Compound  Space group  Case  Theory  Remark  ω_max(Γ) [1/cm]  experimental value
Ag1 Cu1 S1  P6₃/mmc  on the lattice of NaCuS  DFT-PBEsol  without LO-TO splitting  235  -
chalcopyrite CdGeP₂  -  -0.5% biaxial strain in the (001) plane  PET-OMat-S (machine-learned potential)  without LO-TO splitting  365  -
Al1 As4 N1 Sb4  I-4  -  PET-OMAD-S (machine-learned potential)  without LO-TO splitting  376  -
Cu1 O3 Sr2  Immm  +2% biaxial strain in the (010) plane, other dimensions held  DFT-PBEsol  without LO-TO splitting  521  -
Au2 Ba1 Sn2  I4/mmm  -  AM05  doubtful: it relaxed to a cell whose proportions differ from the given one's by over 8%; without LO-TO splitting  136  -
In1 S1 Se1 Y1  R3m  -  MACE-MPA-0 (machine-learned potential)  without LO-TO splitting  240  -
Cd1 Ge1 In2 O6  R-3  -  DFT-PBEsol  without LO-TO splitting  664  -
Co2 Cu2 Ni1 Pt1  P4/mmm  +0.5% biaxial strain in the (001) plane  DFT-PBEsol  without LO-TO splitting  280  -
Al1 In3 S6  Cm  -  r2SCAN+D3(BJ)  without LO-TO splitting  545  -
SrZn2AlSi  I4mm  -  DFT-PBEsol  without LO-TO splitting  377  -
Hf1 Si6 Ti2  C222  -  DFT-PBEsol  without LO-TO splitting  386  -
tetragonal Ag₂CdI₄  I-42m  -2.4% biaxial strain in the (100) plane  GFN1-xTB (tight binding)  without LO-TO splitting  158  -
Cd3 S1 Se3 Sn1  R3m  at 1.5 GPa  DFT-r2SCAN  without LO-TO splitting  229  -
As1 Cu4  I4/m  -  MACE-MPA-0 (machine-learned potential)  without LO-TO splitting  187  -
In1 N4 Sc1 Y2  P4mm  -  PET-MAD-S 1.6 (machine-learned potential)  without LO-TO splitting  617  -
InBi  P4/nmm  +0.75% shear strain between [100] and [001]  DFT-r2SCAN  doubtful: it relaxed to a cell whose proportions differ from the given one's by over 8%; without LO-TO splitting  137  -
Ca2 Ge3 Mn4 Pb1  Amm2  on the lattice of Ba2Mn4PbGe3  DFT-PBEsol  without LO-TO splitting  250  -
O2 Si1  P2₁  at 8 GPa  DFT-PBEsol  without LO-TO splitting  1263  O2 Si1 (rutile (stishovite), P42/mnm) at ambient pressure: highest zone-centre phonon 967 cm⁻¹ (Raman scattering)
In2GaAlSb4  R3m  -  DFT-r2SCAN  without LO-TO splitting  315  -
Bi2 Ca1 Mg3 N6  P1  -  PET-OMat-S (machine-learned potential)  without LO-TO splitting  627  -
Ge1 Hf1 O8 Si2  Cmm2  -  DFT-PBEsol  without LO-TO splitting  882  -
Ru2Ir  P-6m2  -  PET-OMat-S (machine-learned potential)  without LO-TO splitting  258  -
As1 Ba1 Bi1 O6  P312  -  r2SCAN+D3(BJ)  without LO-TO splitting  663  -
B3N2P  I-4m2  +3% uniaxial strain along [100]  GFN1-xTB (tight binding)  without LO-TO splitting  971  -
Ir1 Ta1  P4/mmm  +1% uniaxial strain along [100]  DFT-PBEsol  without LO-TO splitting  177  -
Ca2 Rh3 Zn1  R-3m  -  DFT-r2SCAN  without LO-TO splitting  256  -
InGa7Se6S2  P3m1  at 2 GPa  r2SCAN+D3(BJ)  without LO-TO splitting  339  -
Hf2 Si1  I4/mcm  +2.4% biaxial strain in the (001) plane, other dimensions held  BEEF-vdW  without LO-TO splitting  324  -
Ag1 As1 In2 Te2  I-4m2  -  DFT-PBEsol  without LO-TO splitting  203  -
Si2 Ta1  Fddd  +6.75% shear strain between [100] and [001]  HISS  without LO-TO splitting  486  -
Rb1 S2 Y1  P6₃/mmc  +0.75% biaxial strain in the (10-10) plane  DFT-r2SCAN  without LO-TO splitting  311  -
Fe1 La1 O6 Sr2  Fm-3m  -  DFT-PBEsol  not the ground state; without LO-TO splitting  758  -